Task: estimate the GGA-PBEsol result for InCr₄NiSe₈ (F-43m, no. 216) (under uniaxial strain of +1.5% in the [001] direction) (remark: doubtful).
Answer: electronic density of states near the Fermi level (within about 0.4 eV) 0.412 states/eV per atom, spin polarisation of the electronic states near the Fermi level 68.18 %, largest single-site spin moment (m_max) 2.845 μ_B, strain-induced change in total energy 0.917 meV/atom and uniaxial tensile stress (negative in compression) 0.980 GPa

Task: estimate the r²SCAN result for Zr₄Fe₂Pt₂SbAs₃ (C2, no. 5) ((100) in-plane biaxial strain of -4.5%).
Answer: lattice constant a 13.78 angstrom, lattice constant b 5.820 angstrom, c 5.837 angstrom, theoretical density 9.472 g/cm³, mean nearest-neighbour distance 2.533 angstrom and minimum first-shell distance around As 2.522 angstrom

Q: What does DD-r2SCANH give for MgSbS₂I (C2/m, no. 12)?
A: The theoretical minimum direct energy gap is 2.187 eV.

Q: What does LDA+U give for Mg₂GdCu (I4/mmm, no. 139) (with the lattice vectors of Mg₂GdAg)?
A: The electronic density of states near the Fermi level (within about 0.4 eV) is 0.514 states/eV per atom and the largest single-site spin moment (m_max) is 7.037 μ_B.

Task: estimate the MACE-MPA-0 (machine-learned potential) result for CrSi (chromium monosilicide) (P2₁/c, no. 14) (ε = -3% along [100], all other strain components zero).
Answer: strain-induced change in total energy 10.64 meV/atom and uniaxial tensile stress (negative in compression) -9.630 GPa

Task: estimate the PBEsol+SOC result for cubic perovskite cesium calcium hydride.
Answer: electron effective mass m* 0.45 m₀

Task: estimate the rev-vdW-DF2 result for C22H12Te4 (P-1).
Answer: theoretical bandgap energy 0.77 eV

Task: estimate the rev-vdW-DF2 result for AgGaSTe (R3m, no. 160) (remark: without LO-TO splitting).
Answer: ω_max(Γ) 214 cm-1

Task: estimate the r2SCAN+SOC result for Rh₅Al₃ (Cmmm, no. 65).
Answer: electronic density of states near the Fermi level (within about 0.2 eV) 0.547 states/eV per atom

Task: estimate the PBEsol+DMFT result for α-Ti (P63/mmc).
Answer: long-time d-shell moment in the paramagnet (maximum over sites) 0.158 μ_B, largest instantaneous d-shell moment m_inst 1.679 μ_B and effective mass enhancement 1.212

Task: estimate the HSE06 result for Hf2Al2NbN5 (R-3m).
Answer: cell volume per atom 10.2 Å³ per atom

Q: What does r2SCAN+D3(BJ) give for C₄H₈N₂O₂Se (P-1, no. 2) ((010) in-plane biaxial strain of +0.5%)?
A: The strain-induced change in total energy is -0.002 meV/atom and the ⟨σ∥⟩ (tension positive) is 0.109 GPa.

Q: What does GGA-PBEsol give for MnCu₄ZnInGa (P4/mmm, no. 123)?
A: The lattice constant a is 3.988 angstrom, the c is 6.734 angstrom, the theoretical density is 8.668 g/cm³ and the mean nearest-neighbour distance is 2.582 angstrom.

Q: What does r²SCAN give for Zr₃TiTa₆Si₈ (P1, no. 1)?
A: The cell volume per atom is 16.3 Å³ per atom.

Q: What does r²SCAN give for W₂Pd₃Pt₃ (C222, no. 21)?
A: The optical reflectivity at a wavelength of 589 nm is 57.63 %, the 589 nm refractive index is 4.759, the optical extinction coefficient at a wavelength of 589 nm is 3.430, the 193 nm refractive index is 1.055 and the optical extinction coefficient at a wavelength of 193 nm is 2.102.

Q: What does LDA give for C₁₀H₁₄O₄Pt (P-1, no. 2) (at a pressure of 1.5 GPa) (remark: doubtful)?
A: The orientationally averaged effective hole mass (harmonic average) is 1.799 m₀.

Task: estimate the GW (G0W0 from r2SCAN) result for PbZnTe₂ (R3m, no. 160) ((0001) in-plane biaxial strain of +1%).
Answer: theoretical bandgap energy 1.25 eV

Task: estimate the r2SCAN-L result for Sr2CdO2I2 (C2/m).
Answer: electron effective mass m* 0.37 m₀

Q: What does MACE-MPA-0 (machine-learned potential) give for Yb₄Bi₂O (I4/mmm, no. 139)?
A: The elastic stiffness coefficient c44 is 33.92 GPa, the Poisson's ratio from the Hill-averaged bulk and shear moduli is 0.230, the vL (polycrystal) is 3.420 km/s, the transverse wave speed cT in a polycrystalline solid is 2.026 km/s and the Debye temperature from elastic constants is 223.7 K.

Task: estimate the r²SCAN result for Ru₃PtNiAl₅ (P4mm, no. 99).
Answer: electronic density of states near the Fermi level (within about 0.2 eV) 0.380 states/eV per atom

Q: What does GGA-PBEsol give for NbIrCuAl (P4₂/mmc, no. 131)?
A: The electronic density of states near the Fermi level (within about 0.4 eV) is 0.539 states/eV per atom and the total energy with respect to the F-43m-ordered phase is 142.9 meV/atom.

Task: estimate the r²SCAN result for post-perovskite gallia.
Answer: cell volume per atom 9.3 Å³ per atom
Experimentally, Ga2O3 (C2/m) has a volume of 10.44 Å³/atom (273 K, diffraction).

Task: estimate the BLYP result for Rh₇Ag (Fm-3m, no. 225).
Answer: electronic density of states near the Fermi level (within about 0.2 eV) 1.761 states/eV per atom

Q: What does SevenNet-l3i5 (machine-learned potential) give for Ca₆Al₂O (Fm-3m, no. 225) (with the lattice vectors of Ca₆In₂O)?
A: The vL (polycrystal) is 4.638 km/s, the transverse wave speed cT in a polycrystalline solid is 2.615 km/s and the Debye temperature from elastic constants is 287.2 K.

Task: estimate the r²SCAN result for In2AlP3 (C2/m) (+0.75% biaxial strain in the (001) plane).
Answer: optical reflectivity at a wavelength of 589 nm 49.80 %, 589 nm refractive index 3.999, optical extinction coefficient at a wavelength of 589 nm 2.621, 193 nm refractive index 1.088 and optical extinction coefficient at a wavelength of 193 nm 2.443

Task: estimate the PBEsol+SOC result for MgTaCo₄Ga₂ (P4/mmm, no. 123) (under uniaxial strain of +2.25% in the [110] direction).
Answer: net magnetization 0.13 Bohr magnetons per atom

Q: What does HSE06 give for silicon-III (under uniaxial strain of +3.6% in the [001] direction)?
A: The cell volume per atom is 18.5 Å³ per atom.
Measurements on unstrained Si (Ia-3) find a volume of 18.26 Å³/atom (diffraction).

Q: What does GW (G0W0 from r2SCAN) give for Cd₃HgTe₄ (Fmm2, no. 42)?
A: The theoretical minimum direct energy gap is 1.138 eV.
Experimentally, Cd0.75Hg0.25Te (alloy, F-43m) has an optical gap of 1.15 eV (film, electrodeposited as x = 0.72, annealed at 300 C with Hg loss, optical absorption).

Q: What does LDA give for Ag₅In₂ (Cccm, no. 66)?
A: The electronic density of states near the Fermi level (within about 0.4 eV) is 0.320 states/eV per atom.

Task: estimate the GGA-PBEsol result for anatase (titania) ((001) in-plane biaxial strain of -2%).
Answer: strain-induced change in total energy 7.933 meV/atom and ⟨σ∥⟩ (tension positive) -5.395 GPa

Task: estimate the SCAN result for VRu₂MoN₄ (P-3m1, no. 164).
Answer: electronic density of states near the Fermi level (within about 0.2 eV) 0.796 states/eV per atom

Task: estimate the HSE06@PBE result for antifluorite potassium hexachlorostannate(IV) (+2% biaxial strain in (001), no Poisson relaxation).
Answer: theoretical minimum direct energy gap 3.824 eV